Computed values

| Crystal | Symmetry | System | Functional | Remark | Result | measured |
|---|---|---|---|---|---|---|
| Sr₂HfTiO₆ | C2/m, No. 12 | - | LDA | - | energy of formation -3.9 eV/atom | - |
| PbCu₂O₃ | Cmmm, No. 65 | - | r2SCAN | - | volume 14 Å³/atom | - |
| Cd₃S₂Se | P3m1, No. 156 | -1% biaxial strain in the (10-10) plane | PET-OMAD-S (machine-learned potential) | - | volume 26 Å³/atom | - |
| NaSbSeTe | - | sheet, +2.4% uniaxial strain along a shortest lattice vector | PBEsol | - | lattice constant a 4.329 Å; lattice constant b 4.212 Å; mean distance to the nearest neighbour 2.756 Å; height between the outermost atoms 9.503 Å; shortest distance from Na to its first shell of neighbours 3.019 Å; longest distance from Na to its first shell of neighbours 3.261 Å | - |
| MoSSe | P3m1, No. 156 | +3% biaxial strain in the (0001) plane | PET-OMAD-S+D3(BJ) (machine-learned potential) | - | volume 18 Å³/atom | - |
| zinc-blende SiGe | - | - | r2SCAN | - | energy relative to the P21 structure 2.73 meV/atom | - |
| GeSi₂O₆ | C222, No. 21 | +2% biaxial strain in the (100) plane, other dimensions held | optB88-vdW | - | computed band gap 4.1 eV | - |
| hexagonal La2O3 | P-3m1 | at 6 GPa | PBEsol | - | change in volume -4.594 % | - |
| cubic perovskite lead metastannate | - | - | GW (G0W0@PBEsol) | - | computed smallest direct gap 3.934 eV | PbSnO3 (Fd-3m): band gap = 2.8 eV (powder, UV-vis diffuse reflectance) |
| CsCl-type rubidium chloride | - | +1.2% uniaxial strain along [110] | RPBE | - | energy relative to the unstrained cell 0.195 meV/atom; uniaxial stress, positive in tension 0.140 GPa | - |
| ZrMoN₂ | P3̄m1, No. 164 | +1.5% biaxial strain in the (11-20) plane | PBE | - | lattice constant a 2.995 Å; lattice constant c 5.932 Å; density 7.856 g/cm³; mean distance to the nearest neighbour 2.241 Å; shortest distance from Mo to its first shell of neighbours 2.212 Å; longest distance from Mo to its first shell of neighbours 2.218 Å | - |
| low quartz (silica) | - | - | BKS (force field) | - | energy relative to the I4/mmm structure -111.5 meV/atom | - |
| AlB₃N₄ | Imm2, No. 44 | at 4 GPa | PBE+D3(BJ) | - | longest distance from Al to its first shell of neighbours 1.689 Å; change in volume -9.018 % | - |
| TiCrC₂ | R3̄m, No. 166 | +1% uniaxial strain along [11-20] | MACE-MPA-0 (machine-learned potential) | - | volume 9 Å³/atom | - |
| ZrVCl6 | Fm-3m | on the lattice of ZrTaCl6 | r2SCAN | - | net moment 0.4 μB/atom | - |
| K₃Na₃Au₆As₄ | Cm, No. 8 | - | PET-OMat-S (machine-learned potential) | without LO-TO splitting | top optical phonon 225 cm-1 | - |
| α-WSnO₄ | - | - | PBEsol | - | computed band gap 0.9 eV | band gap = 1.7 eV (α, approximate) |
| EuGaO₃ | C2/m, No. 12 | - | SevenNet-l3i5 (machine-learned potential) | - | lowest optical phonon at the zone centre (negative if imaginary) 86.83 cm⁻¹ | - |
| CsVBr₃ | P6₃/mmc, No. 194 | +3% biaxial strain in the (10-10) plane | PBEsol | not the ground state | largest spin moment on one atom 2.486 μB; energy relative to the unstrained cell 5.757 meV/atom; mean in-plane stress, positive in tension 0.936 GPa | unstrained CsVBr3 (CsNiCl3 type, P63/mmc): ordered moment = 1.8 μB (for V, extrapolated to 0 K, neutron diffraction) |
| MgSiO3 | R32 | +2.4% uniaxial strain along [1-100], other dimensions held | PBE | - | energy relative to the unstrained cell 4.975 meV/atom; uniaxial stress, positive in tension 7.780 GPa | - |
| Mg₄As₂Se | P6̄m2, No. 187 | - | PBEsol | - | volume 27 Å³/atom | - |
| CrAlCl₆ | R3, No. 146 | - | LDA | - | largest spin moment on one atom 2.845 μB | - |
| Nb₃AsP₂ | Cm, No. 8 | Cm order with 42% unlike pairs | PBE | - | density of states within about 0.4 eV of the Fermi level 0.273 states/eV per atom | - |
| Hf₂ZrSiO₈ | I4̄m2, No. 119 | - | LAK | doubtful: it includes the strain energy of another functional's geometry | energy of formation -3.5 eV/atom | - |